Calculated properties

SevenNet-l3i5+D3(BJ) (machine-learned potential) run on Bi2SSeTe (R3m) finished: volume = 28.8 Å3/atom
PET-MAD-S 1.6 (machine-learned potential) run on Sn4As3 (tin arsenide) (R-3m) finished: volume = 25.6 Å3/atom; vs expt.: volume = 24.76 Å³/atom (diffraction)
GGA-PBE run on intermetallic Pt2NiCd (C2/m) finished: volume = 15.5 Å3/atom
PET-MAD-S 1.6 (machine-learned potential) run on GaAlB2N4 (P3m1) finished: volume = 8.4 Å3/atom
GGA-PBEsol run on MgGeN2 (P3m1) finished: volume = 12.0 Å3/atom
PBE+D3(BJ) run on Na4MgTe2Cl2 (I4/mmm) finished: volume = 25.2 Å3/atom
r2SCAN+D4 run on Cu4OSe (P-43m) finished: volume = 17.0 Å3/atom
MACE-MPA-0 (machine-learned potential) run on CdZnO2 (cadmium zinc oxide) (R3m) finished: volume = 14.6 Å3/atom
MACE-MPA-0 (machine-learned potential) run on MgBi2O6 (Pmn21) finished: volume = 14.0 Å3/atom
PET-OMat-S (machine-learned potential) run on B2 CoFe (Pm-3m) finished: volume = 11.5 Å3/atom; vs expt.: volume = 11.66 Å³/atom (diffraction)
SevenNet-0 (machine-learned potential) run on HfSn3O8 (hafnium tin oxide) (Cmmm) finished: volume = 12.6 Å3/atom
GGA-PBE run on Cd2SeTe (P3m1) finished: volume = 32.7 Å3/atom
MACE-MPA-0 (machine-learned potential) run on GaBP2 (P3m1) finished: volume = 15.7 Å3/atom
GGA-PBE run on SnGe2Se2Te (P3m1) finished: volume = 26.9 Å3/atom
GGA-PBEsol run on GaAlInP2As (Cm) finished: volume = 22.7 Å3/atom
GGA-PBE run on Ti2HfSnS8 (C222) finished: volume = 23.7 Å3/atom
PET-OMAD-S (machine-learned potential) run on Li4ClF3 (Pm-3m) finished: volume = 10.6 Å3/atom
GGA-PBEsol run on Ti2AlGaO6 (titanium aluminum gallium oxide) (R3) finished: volume = 9.8 Å3/atom
r²SCAN run on Ag10P2S8ICl3 (Cm) finished: volume = 22.1 Å3/atom
DFT-LDA run on Sb4Se3Te2S (Pm) finished: volume = 27.0 Å3/atom
MACE-MPA-0 (machine-learned potential) run on AlVC2 (P63mc) finished: volume = 11.8 Å3/atom
PBE+D3(BJ) run on Ti2S2TeSe (Pm) finished: volume = 20.7 Å3/atom
r2SCAN+rVV10 run on NbWMoS6 (niobium tungsten molybdenum sulfide) (Cm) finished: volume = 18.4 Å3/atom
GGA-PBEsol run on InGa4Al3Sb4As4 (Pm) finished: volume = 26.3 Å3/atom